Crystal  Space group  System  lab value  Functional  Remark  Result
CoTcCl₆  P2/m  -  -  r2SCAN+U+rVV10  -  volume per atom 23.2 Å3/atom
Ac₂AgCd  Fm-3m  -  -  isotropic Eliashberg theory in PBEsol  -  superconducting Tc within the isotropic approximation to Eliashberg theory 1.8 K
NpCo₂Si₂  I4/mmm  -  -  DFT (PBE)  -  density ρ 9.36 g/cm3; decomposition energy ΔEd (compound minus competing phases) -48 meV per atom; atomisation energy per atom 5.40 eV/atom; Fermi-level density of states 1.52 per eV per atom
rock-salt cadmium(II) sulfide  -  -  CdS (α (hexagonal), P63mc): formation enthalpy -162 kJ/mol (298 K)  r2SCAN meta-GGA  -  ΔEf -0.73 eV/atom
Pd₂OF₂  I4₁/amd  -  -  HSE06 hybrid DFT  -  calculated minimum direct band gap 2.92 eV
Sc₂OCl  R-3m  -  -  r2SCAN+rVV10  -  net magnetization 0.00 Bohr magnetons per atom
Cs₃Bi₇  R3  -  -  DFT (PBE)  -  density ρ 5.53 g/cm3; decomposition energy ΔEd (compound minus competing phases) 44 meV per atom; atomisation energy per atom 2.20 eV/atom
BaRh₂Bi₂  I4/mmm  -  -  r2SCAN+rVV10  -  density ρ 9.70 g/cm3; atomisation energy per atom 4.27 eV/atom; Fermi-level density of states 0.654 per eV per atom
NaZnScF₆  P4₂nm  -  -  r2SCAN meta-GGA  -  net magnetization 0.00 Bohr magnetons per atom
Li3Sb5O13  R3  -  -  DFT (PBEsol)  -  density ρ 5.08 g/cm3
α-TiNBr  Pmmn  -  volume 18.26 Å³/atom (diffraction)  vdW-DF3-opt2  -  volume per atom 18.1 Å3/atom
wurtzite manganous oxide  -  -  MnO (Fm-3m): density 5.39 g/cm³ (single crystal, 298 K)  r2SCAN+U  -  density ρ 4.43 g/cm3
CaMn₂N₂  P4₂/nmc  -  -  r2SCAN meta-GGA  -  ΔEf -0.76 eV/atom
thallium hydroxide (TlOH)  P-3m1  -  TlOH (phase not stated): density 7.44 g/cm³ (298 K)  rev-vdW-DF2  -  density ρ 6.83 g/cm3; decomposition energy ΔEd (compound minus competing phases) 39 meV per atom
NaCa2Co3O9  P-3c1  -  -  r2SCAN meta-GGA  the magnetic order is undecided  net magnetization 0.55 Bohr magnetons per atom
Pb₂ThSi₂O₈  P3  -  -  HSE06 hybrid DFT  -  calculated VBM–CBM gap 4.02 eV
Re₂TcRh₂  R3m  -  -  r2SCAN meta-GGA  -  ΔEf -0.11 eV/atom
ThNb₄C₅  R-3m  -  -  r2SCAN meta-GGA  -  calculated VBM–CBM gap 0.00 eV
Hf₇O₈N₄  P1  compare: mixture  -  LDA against the same mixture  -  energy above the competing phase assemblage in the local-density approximation 27 meV per atom
KLiBe2As2  P63/mmc  -  -  r2SCAN meta-GGA  -  net magnetization 0.00 Bohr magnetons per atom
ScNbGa  P4/nmm  -  -  DFT (PBE)  -  ΔEf -0.42 eV/atom
Ag₂Zn₃ZrF₁₂  P4/mmm  -  -  r2SCAN meta-GGA  -  calculated VBM–CBM gap 0.00 eV
Ce₂Mn₉Al₈  R-3m  -  -  r2SCAN meta-GGA  -  volume per atom 16.6 Å3/atom
RbTbCdTe3  Cmcm  -  -  HSE06 hybrid DFT  4f levels left out  calculated minimum direct band gap 2.25 eV
silicon(IV) fluoride (SiF₄)  I-42m  -  -  rev-vdW-DF2  -  calculated minimum direct band gap 8.00 eV
LuMo₂Al₄  I4/mmm  -  -  r2SCAN meta-GGA  -  net magnetization 0.00 Bohr magnetons per atom
Sr₂CuTiO₅  P4mm  double counting: following, kelvin: 600  -  PBEsol+DMFT at 600 K  -  spectral weight on magnetic ions normalised to the total at the poorer edge of the DMFT energy gap, assigned 0 if there is no gap or a broad band sets it 0.0 %
GdCoAl  R-3m  -  GdCoAl (C14, P63/mmc): saturation moment per atom 2.33 μB  r2SCAN meta-GGA  the magnetic order is undecided  net magnetization 2.03 Bohr magnetons per atom
LiCuS  P6₃mc  -  -  r2SCAN meta-GGA  -  density ρ 4.16 g/cm3; atomisation energy per atom 3.62 eV/atom
NaOH·2H₂O  Cm  -  -  r2SCAN+rVV10  -  volume per atom 9.0 Å3/atom
Cs₄HfTe₄  P-43m  -  -  r2SCAN+rVV10  -  density ρ 4.59 g/cm3; atomisation energy per atom 3.42 eV/atom
LiMoF4  P2/m  -  -  r2SCAN+U  -  highest magnetic moment on any atom 1.72 μB; volume magnetization μ0M 0.00 T; energy of the lowest non-ferromagnetic order relative to the ferromagnetic state -2.5 meV per magnetic atom